Task: estimate the DFT (LDA) result for Mn₃SnC [Pm3̄m] (-1% (001) biaxial strain).
Answer: near-Fermi-level density of states (DOS, window half-width ≈ 0.2 eV) 0.805 states/eV per atom, degree of spin polarisation around E_F -38.27 % and highest spin moment of any atom 0.967 Bohr magnetons
Measurements on unstrained Mn3SnC (cubic antiperovskite, Pm-3m) find an ordered moment of 2.4 μB (powder, for Mn, neutron diffraction).

Q: What does DFT (PBEsol) give for NiCu₅ [P4/mmm] (+1% strain applied along the [100] axis)?
A: The near-Fermi-level density of states (DOS, window half-width ≈ 0.2 eV) is 0.466 states/eV per atom, the ΔE vs. the undeformed cell is 0.550 meV/atom and the uniaxial stress (tension positive) is 1.511 GPa.

Task: estimate the r²SCAN+SOC result for Th₃Si₂ [P4/mbm].
Answer: formation enthalpy -0.70 eV atom⁻¹
As measured, it has a formation enthalpy of -279.6 kJ/mol (298 K).

Q: What does rev-vdW-DF2 give for r-BN [R3m]?
A: The G_Hill is 96.96 GPa, the E_VRH is 236.3 GPa, the elastic constant C11 is 891.7 GPa, the elastic constant C12 is 198.5 GPa and the elastic constant C13 is -0.39 GPa.
When BN (cubic, F-43m) is measured, the shear modulus is 409 GPa. When BN (α, P63/mmc) is measured, the Young's modulus is 33.73 GPa (ceramic, 298 K, hot-pressed, perpendicular to pressing direction).